DFT results

compound & symmetry & system & theory & volume [Å³/atom] & lab value \\
\hline
Sc₂Cu₂O₅ & Pna2₁ & - & r2SCAN+U+rVV10 & 11.1 & volume = 11.26 Å³/atom (diffraction) \\
YAgBi22Al8O48 & P1 & - & r2SCANh & 15.2 & - \\
LiAlTe2 & I-42d & - & r2SCAN+rVV10 & 29.6 & - \\
Er2O2S & P-3m1 & - & r²SCAN & 15.8 & - \\
CaAl3 & R-3m & - & r²SCAN & 20.3 & - \\
SnPt₂Hf₂Ge & R3m & - & r2SCAN+rVV10 & 20.1 & - \\
TiScSi & P4/nmm & - & r²SCAN & 18.2 & - \\
H4Si3O4 & P21 & - & r2SCAN+rVV10 & 12.0 & - \\
Ge₂AsTe₃I & R3̄m & - & r2SCAN+D4 & 29.1 & - \\
Pt₅Sb₃ & Pbam & - & r²SCAN & 19.4 & - \\
iron(II) selenide & I4̄m2 & - & r2SCAN+rVV10 & 22.0 & FeSe (P4/nmm): volume = 19.66 Å³/atom (295 K, diffraction) \\
CoNiBeGe & F-43m & - & r²SCAN & 10.4 & - \\
pyrite-type platinum diphosphide & Pa3̄ & - & r²SCAN & 15.6 & volume = 15.40 Å³/atom (diffraction) \\
antiperovskite Mg3AsN & Pm-3m & - & r2SCAN+rVV10 & 14.8 & - \\
V₂YLaO₆ & P2₁/m & - & r²SCAN & 11.7 & - \\
BiGd₃O₃ & C2/m & - & r²SCAN & 19.6 & - \\
TaHf₂Ba₄O₁₀ & I4/mmm & - & r²SCAN & 15.2 & - \\
Rh₂Ru₁₂Tc₂Si₁₆H & I4mm & ISPIN = 1 & r²SCAN & 12.2 & - \\
Sc3Ta3Os8Sn2 & Pm-3m & - & r2SCAN+rVV10 & 16.0 & - \\
Pd₅Ni₂ & P3̄ & - & r²SCAN & 14.0 & - \\
Pt₄PrB & P6/mmm & - & r²SCAN & 16.6 & - \\
Rb₁₆B₈O₂₁ & P1 & - & HSE06 & 17.8 & - \\
SrTh13RuS13 & R3 & - & r2SCAN+rVV10 & 23.6 & - \\
silver ditungstate & Fd3̄m & - & r2SCAN+U & 12.5 & Ag2W2O7 (P-1): volume = 13.88 Å³/atom (diffraction) \\